{"compound": "BiFeO", "space_group": "P2/c", "method": "r2SCAN+rVV10", "volume [A^3/atom]": 18.4}
{"compound": "Sr₄Cu₃Mn₂O₄S₄", "space_group": "Ibam", "method": "DFT-r2SCAN", "volume [A^3/atom]": 16.1}
{"compound": "Y₂Pd₂O₇", "space_group": "Fd3̄m", "method": "DFT-r2SCAN", "volume [A^3/atom]": 11.8}
{"compound": "Pr₂SnS₅", "space_group": "Pbam", "method": "DFT-r2SCAN", "volume [A^3/atom]": 22.4, "experiment": "volume 21.63 Å³/atom (293 K, diffraction)"}
{"compound": "ordered CaTe₀.₈S₀.₂", "space_group": "Immm", "method": "r2SCAN+rVV10", "volume [A^3/atom]": 30.1}
{"compound": "Sc₂Se₃", "space_group": "C2/m", "method": "DFT-r2SCAN", "volume [A^3/atom]": 24.2}
{"compound": "ZnBe3Se4", "space_group": "P-43m", "method": "DFT-r2SCAN", "volume [A^3/atom]": 18.5}
{"compound": "CeNiC₂", "space_group": "Amm2", "method": "DFT-r2SCAN", "volume [A^3/atom]": 13.2}
{"compound": "α-Mg₂GeO₄", "method": "DFT-r2SCAN", "volume [A^3/atom]": 10.9, "experiment": "Mg2GeO4 (Fd-3m): volume 10.01 Å³/atom (diffraction)"}
{"compound": "Na3PaF8", "space_group": "I4/mmm", "method": "DFT-r2SCAN", "volume [A^3/atom]": 13.2, "experiment": "volume 13.79 Å³/atom (diffraction)"}
{"compound": "MnNbF₆", "space_group": "P1̄", "method": "r2SCAN+U", "volume [A^3/atom]": 14.8, "experiment": "MnNbF6 (R-3): volume 15.07 Å³/atom (4 K, diffraction)"}
{"compound": "CaHPO4·2H2O", "space_group": "Cc", "method": "r2SCAN+rVV10", "volume [A^3/atom]": 9.1, "experiment": "volume 9.34 Å³/atom (50 K, diffraction)"}
{"compound": "CuIn₄SbS₈", "space_group": "R3m", "method": "DFT-r2SCAN", "volume [A^3/atom]": 22.6}
{"compound": "CaLaCrSnO₆", "space_group": "Pc", "method": "r2SCAN+U", "volume [A^3/atom]": 12.2}
{"compound": "Ce4As3", "space_group": "I-43d", "method": "r2SCAN+rVV10", "volume [A^3/atom]": 26.6}
{"compound": "ordered Mg₀.₅Zn₀.₅F₂", "space_group": "Pnc2", "method": "DFT-r2SCAN", "volume [A^3/atom]": 11.0}
{"compound": "La₄O₄Se₂S", "space_group": "Amm2", "method": "DFT-r2SCAN", "volume [A^3/atom]": 20.7}
{"compound": "NiMnTeO6", "space_group": "P42nm", "method": "r2SCAN+U", "volume [A^3/atom]": 10.3}
{"compound": "Sr5Sn2P6", "space_group": "Pbam", "method": "r2SCAN+rVV10", "volume [A^3/atom]": 26.8}
{"compound": "Sr₆YGa(BO₃)₆", "space_group": "R3̄", "method": "DFT-r2SCAN", "volume [A^3/atom]": 12.2}
{"compound": "RbSrPO₄", "space_group": "Pnma", "method": "DFT-r2SCAN", "volume [A^3/atom]": 14.7}
{"compound": "Ba₂LuFeO₆", "space_group": "Fm3̄m", "method": "r2SCAN+U", "volume [A^3/atom]": 13.5}
{"compound": "Sc₄Ge₂O", "space_group": "I4/mmm", "method": "DFT-r2SCAN", "volume [A^3/atom]": 18.1}
{"compound": "Pd₂O₂F₃", "space_group": "C2/c", "method": "DFT-r2SCAN", "volume [A^3/atom]": 11.4}
{"compound": "BaLa₂Sc₂O₇", "space_group": "P4₂/mnm", "method": "DFT-r2SCAN", "volume [A^3/atom]": 14.6}
{"compound": "CH₄LiN₃", "space_group": "P2₁/c", "method": "r2SCAN+rVV10", "volume [A^3/atom]": 7.8, "experiment": "volume 8.04 Å³/atom (100 K, diffraction)"}
{"compound": "Li₂CrF₆", "space_group": "P2₁/c", "method": "r2SCAN+U", "volume [A^3/atom]": 10.2, "experiment": "volume 10.38 Å³/atom (diffraction)"}
{"compound": "Sr₃TiVO₇", "space_group": "I4mm", "method": "r2SCAN+U", "volume [A^3/atom]": 12.8}
{"compound": "Tl₃AsO₄", "space_group": "P6₃", "method": "DFT-r2SCAN", "volume [A^3/atom]": 21.5}
{"compound": "KAs4O6Br", "space_group": "P6/mmm", "method": "r2SCAN+rVV10", "volume [A^3/atom]": 17.5, "experiment": "volume 17.86 Å³/atom (diffraction)"}
{"compound": "Ag₃(SeO₄)F", "space_group": "P4̄3m", "method": "DFT-r2SCAN", "volume [A^3/atom]": 14.8}
{"compound": "Cs₂LiInCl₆", "space_group": "R3̄m", "method": "r2SCAN+rVV10", "volume [A^3/atom]": 27.3, "experiment": "volume 28.02 Å³/atom (diffraction)"}